First-principles data

According to DFT (LDA), Te in Pm-3m (-2% biaxial strain in the (001) plane) has a volume of 30.1 Å³ per atom. In experiments on unstrained Te (P3121), the volume is 33.99 Å³/atom (diffraction).
According to DFT (r2SCAN), lead zirconate titanate 50/50 (Pb$_2$ZrTiO$_6$) in Pmm2, no. 25 (-2.25% biaxial strain in the (100) plane) has a theoretical band gap of 2.86 eV.
At the vdW-DF level, CrMnP$_2$S$_6$ in C2, no. 5 (+1% biaxial strain in the (001) plane) shows a net magnetic moment of 0.81 μB per atom.
At the PBE0@PBE level, spinel magnesium gallium oxide (+4.5% biaxial strain in the (001) plane) shows a theoretical band gap of 5.59 eV.
At the DFT-PBEsol level, B1 yttrium monosulphide (at 0.5 GPa) shows a theoretical band gap of 0.00 eV. In experiments on YS (Fm-3m) at ambient pressure, the band gap is 0 eV (a metal, no gap).
At the DFT (LDA) level, Al5PAs4 in R3m shows a theoretical band gap of 1.44 eV.
According to vdW-DF-C09, TaVO$_5$ in Pm, no. 6 has a volume of 12.1 Å³ per atom. In the lab, TaVO5 (Pnma) shows a volume of 16.19 Å³/atom (diffraction).
At the DFT-PBEsol level, TaMoN in P3m1, no. 156 shows a formation energy of -0.59 eV per atom.
According to DFT-PBE, HfNb2Fe2Al6 in Pmmn has a volume of 15.6 Å³ per atom.
According to DFT-PBE, TaReS$_4$ in P-6m2, no. 187 has a density of states within about 0.2 eV of the Fermi level of 0.711 states/eV per atom.
According to DFT (LDA), PbSiGe2 in P3m1 has a volume of 25.9 Å³ per atom.
At the rev-vdW-DF2 level, In$_2$B$_2$N$_3$As in R3m, no. 160 (at 1 GPa) shows a volume of 12.2 Å³ per atom.
At the r2SCAN+rVV10 level, B2 CoFe (-1% biaxial strain in the (001) plane) shows a density of states within about 0.2 eV of the Fermi level of 0.345 states/eV per atom, a mean Fermi velocity of 6.739 10⁵ m/s, a spin polarisation near the Fermi level of -22.56 % and a largest spin moment on one atom of 3.025 μB. In experiments on unstrained CoFe (Pm-3m), the ordered moment is 2.9 μB (for Fe, ordered alloy, neutron diffraction and magnetometer).
According to DFT-PBEsol, Mg$_{14}$CuMnO$_{16}$ in P4/mmm, no. 123 (remark: doubtful) has a net magnetic moment of 0.12 μB per atom.
According to DFT-PBE, ordered CdS$_{0.125}$Se$_{0.875}$ in Pm, no. 6 (+4.5% shear strain between [100] and [001]) has a mean electron effective mass of 0.08 electron masses.
According to PET-OMAD-S+D3(BJ) (machine-learned potential), a 2D sheet of ordered In$_{0.5}$Ga$_{0.5}$Te (remark: without LO-TO splitting) has a highest zone-center phonon frequency of 248 cm⁻¹.
At the PET-OMat-S (machine-learned potential) level, VMoBr$_6$ in P-31m, no. 162 (remark: doubtful: it includes the strain energy of another functional's geometry) shows a formation energy of -0.88 eV per atom.
At the DFT-PBE level, TiW in Cmmm shows a density of states within about 0.2 eV of the Fermi level of 1.409 states/eV per atom and a mean Fermi velocity of 3.986 10⁵ m/s.
According to hybrid DFT (HSE06), Hg$_2$MgSeTe$_2$ in I-4m2, no. 119 has a theoretical band gap of 0.74 eV.
According to DFT-PBEsol, a 2D sheet of tungsten(IV) sulfide (WS$_2$) has a theoretical smallest direct gap of 1.988 eV.
According to DFT (r2SCAN), Ba$_2$TiSnO$_6$ in P4/mmm, no. 123 (remark: doubtful: it includes the strain energy of another functional's geometry) has a formation energy of -2.95 eV per atom.
At the TPSS level, BiSb in P63/mmc shows a formation energy of 0.08 eV per atom.
According to DFT-PBEsol, Ag2TaNbO6 in R3 (+3.6% biaxial strain in the (0001) plane, other dimensions held) has a mean electron effective mass of 0.71 electron masses.
At the DFT (r2SCAN) level, HfGeO4 in P-421m shows a mean electron effective mass of 0.49 electron masses.
According to DFT (r2SCAN), delafossite CuInO2 in R-3m has a theoretical band gap of 0.67 eV.
At the DFT-PBEsol level, Nd1 Pd2 Si2 in I4/mmm, No. 139 (biaxial ε∥ = +1.6%, (001) plane) (remark: doubtful: the run may have ended in a false, metastable or unconverged electronic or spin state) shows a net magnetic moment of 0.68 μB per atom.
According to DFT (r2SCAN), cubic zirconium(IV) oxide (remark: without LO-TO splitting) has a highest zone-center phonon frequency of 575 cm⁻¹. In experiments on ZrO2 (monoclinic, P21/c), the highest zone-centre phonon is 753 cm⁻¹ (powder, Raman spectroscopy).
At the DFT-PBEsol level, GaAlO$_3$ in R3c, no. 161 shows a volume of 9.1 Å³ per atom.
According to PET-MAD-S 1.6 (machine-learned potential), TiVCo$_2$Si$_2$ in Pmn2$_1$, no. 31 (+0.75% biaxial strain in the (001) plane) has an energy relative to the unstrained cell of 1.382 meV/atom and a mean in-plane stress, positive in tension of 2.402 GPa.
At the rev-vdW-DF2 level, SbBN$_2$ in Cmm2, no. 35 shows a density of 5.236 g/cm³, a mean distance to the nearest neighbour of 1.621 Å, a lattice constant a of 2.806 Å, a lattice constant b of 6.190 Å, a lattice constant c of 5.865 Å and a mean distance from the Sb site to its 3 nearest neighbours of 2.147 Å.
At the DFT-PBE level, Pb2YNbO6 in Fm-3m (remark: doubtful) shows a hole mass (harmonic mean over directions) of 1.813 m_e.
According to PET-MAD-S 1.6 (machine-learned potential), IrRh$_2$ in P-3m1, no. 164 (-2.4% biaxial strain in the (0001) plane, other dimensions held) has an energy relative to the unstrained cell of 35.62 meV/atom and a mean in-plane stress, positive in tension of -18.32 GPa.